DFT results

CuBC4N4 (P-43m), boron-site gold, 1-in-4 replacement by HSE06 hybrid DFT => calculated largest Eg near the Fermi energy 2.889 eV, calculated electronic gap between occupied and empty levels 2.889 eV
Zr3Ni4Bi2Sb2 (Fmm2), Nb substituting for Zr (site 2 of 2), 1 in 9 by vdW-DF-C09 => calculated largest Eg near the Fermi energy 0.497 eV, calculated electronic gap between occupied and empty levels 0.000 eV
Al4In2As3Sb3 (Cm) by HISS => calculated largest Eg near the Fermi energy 1.440 eV, calculated electronic gap between occupied and empty levels 1.440 eV, G_VRH 36.44 GPa, VRH-averaged elastic modulus E 91.86 GPa, Poisson's ratio (Voigt–Reuss–Hill average) 0.260, Vickers hardness predicted by an empirical model 5.503 GPa
InGaPAs (P-4m2), neutral P-on-As antisite, 32-atom cell by PBEsol+D3(BJ) => calculated largest Eg near the Fermi energy 0.353 eV, calculated electronic gap between occupied and empty levels 0.353 eV
Bi2NiF8, 2D sheet by r2SCAN+rVV10 => calculated largest Eg near the Fermi energy 2.754 eV, calculated electronic gap between occupied and empty levels 2.754 eV
ordered Mg0.5Cd1.5SnO4 (Pm), neutral oxygen self-interstitial, 56-atom host supercell by M06-SX => calculated largest Eg near the Fermi energy 2.833 eV, calculated electronic gap between occupied and empty levels 2.833 eV
ordered Ga0.25Al0.75As0.5Sb0.5 (P-4m2), gallium-site silicon, 1-in-4 replacement by r2SCAN meta-GGA => calculated largest Eg near the Fermi energy 1.053 eV, calculated electronic gap between occupied and empty levels 0.000 eV
Zr3GeO8 (I-42m) by TASK => calculated largest Eg near the Fermi energy 5.268 eV, calculated electronic gap between occupied and empty levels 5.268 eV
Mg2BiVO6 (Cmcm), S substituting for O (4-fold site), 1 in 24 by HSE06 hybrid DFT => calculated largest Eg near the Fermi energy 4.176 eV, calculated electronic gap between occupied and empty levels 4.176 eV
Al3Ga4As7 (Imm2) by r2SCAN0 => calculated largest Eg near the Fermi energy 2.702 eV, calculated electronic gap between occupied and empty levels 2.702 eV
Cs2CdPb (Cmcm), K substituting for Cs, 25% K by AM05 => calculated largest Eg near the Fermi energy 0.297 eV, calculated electronic gap between occupied and empty levels 0.297 eV
AlB6N7 (C2), Ga substituting for B (site 3 of 3), 1 in 24 by r2SCAN meta-GGA => calculated largest Eg near the Fermi energy 4.380 eV, calculated electronic gap between occupied and empty levels 4.380 eV
chalcopyrite AlCuSe2 by r2SCANh => calculated largest Eg near the Fermi energy 2.183 eV, calculated electronic gap between occupied and empty levels 2.183 eV [experiment: band gap = 2.67 eV (chalcopyrite, 298 K)]
ordered Cs1.5Rb0.5CuP (Pm), neutral missing rubidium atom, 32-atom host supercell by r2SCAN meta-GGA (remark: doubtful: the moment doesn't fit the electron count, so bands are partly filled on this k-mesh) => calculated largest Eg near the Fermi energy 1.145 eV, calculated electronic gap between occupied and empty levels 0.000 eV
FeFr3F6 (Fm-3m), iron-site manganese, 1-in-4 replacement by HSE12 (remark: doubtful) => calculated largest Eg near the Fermi energy 3.350 eV, calculated electronic gap between occupied and empty levels 3.350 eV
CuPS3 (P42/mnm), sulfur-site selenium (2-fold site), 1-in-24 replacement by HSE06 hybrid DFT => calculated largest Eg near the Fermi energy 2.250 eV, calculated electronic gap between occupied and empty levels 2.250 eV [experiment: undoped CuPS3 (P42/mnm): band gap = 2.2 eV (298 K, UV-vis diffuse reflectance)]
GaCrF4 (C2/c) by HISS => calculated largest Eg near the Fermi energy 2.844 eV, calculated electronic gap between occupied and empty levels 2.844 eV, largest local spin magnetic moment μ_spin 2.590 μ_B
AlGaS3 (R32), neutral missing sulfur atom (site 1 of 2), 70-atom host supercell by HSE06 hybrid DFT => calculated largest Eg near the Fermi energy 2.026 eV, calculated electronic gap between occupied and empty levels 2.026 eV
Al4MgO7 (C2/c), neutral missing oxygen atom (site 3 of 4), 48-atom host supercell by r2SCAN meta-GGA => calculated largest Eg near the Fermi energy 3.528 eV, calculated electronic gap between occupied and empty levels 3.528 eV
ordered ZnS0.5Te0.5 (Cm), tellurium-site bismuth (site 2 of 3), 1-in-9 replacement by HSE06 hybrid DFT => calculated largest Eg near the Fermi energy 0.337 eV, calculated electronic gap between occupied and empty levels 0.000 eV [experiment: undoped ZnS0.5Te0.5 (alloy): band gap = 2.36 eV]
Al4As3Sb (I-42m), Bi substituting for Sb, 1 in 4 by HSE06 hybrid DFT => calculated largest Eg near the Fermi energy 1.700 eV, calculated electronic gap between occupied and empty levels 1.700 eV
pyrite-type GeN2 (Pa-3), C substituting for Ge, 1 in 16 by HSE06 hybrid DFT => calculated largest Eg near the Fermi energy 1.677 eV, calculated electronic gap between occupied and empty levels 1.662 eV
Ru2PbO6 (P-31m), neutral lead on the ruthenium site, 27-atom host supercell by PBE0 => calculated largest Eg near the Fermi energy 0.449 eV, calculated electronic gap between occupied and empty levels 0.000 eV
Ba2HfSe4 (P21/m) by HSE06 hybrid DFT => calculated largest Eg near the Fermi energy 2.960 eV, calculated electronic gap between occupied and empty levels 2.960 eV
Mg3InAlO6 (R3m), N substituting for O (site 3 of 6), 1 in 18 by HSEsol => calculated largest Eg near the Fermi energy 2.960 eV, calculated electronic gap between occupied and empty levels 2.960 eV, net magnetic moment of the simulation cell (spin only) 1 μ_B, largest local spin magnetic moment μ_spin 0.556 μ_B
Ag3LiI4 (I-42m), neutral lithium self-interstitial, 32-atom host supercell by HSE06 hybrid DFT => calculated largest Eg near the Fermi energy 2.927 eV, calculated electronic gap between occupied and empty levels 0.000 eV
MgB2F8 (C2/m) by HSE06+D3(BJ) => calculated largest Eg near the Fermi energy 10.79 eV, calculated electronic gap between occupied and empty levels 10.79 eV
ordered Hg0.5Zn0.5Te (P1), neutral missing tellurium atom (site 2 of 6), 24-atom host supercell by r2SCAN meta-GGA => calculated largest Eg near the Fermi energy 0.788 eV, calculated electronic gap between occupied and empty levels 0.788 eV
V2Pt2S3Se5 (Cm), Te substituting for S (site 2 of 3), 1 in 6 by r2SCAN0 => calculated largest Eg near the Fermi energy 1.160 eV, calculated electronic gap between occupied and empty levels 1.160 eV, net magnetic moment of the simulation cell (spin only) 4 μ_B, largest local spin magnetic moment μ_spin 1.658 μ_B
Al3GaIn2Sb6 (Pmm2) by DD-r2SCANH => calculated largest Eg near the Fermi energy 1.237 eV, calculated electronic gap between occupied and empty levels 1.237 eV
rocksaline MoMgN2 by HSE06 hybrid DFT => calculated largest Eg near the Fermi energy 1.254 eV, calculated electronic gap between occupied and empty levels 1.254 eV
PbFCl-type BiOBr by rev-vdW-DF2 => calculated largest Eg near the Fermi energy 2.122 eV, calculated electronic gap between occupied and empty levels 2.122 eV [experiment: band gap = 2.8 eV (matlockite (PbFCl type), approximate)]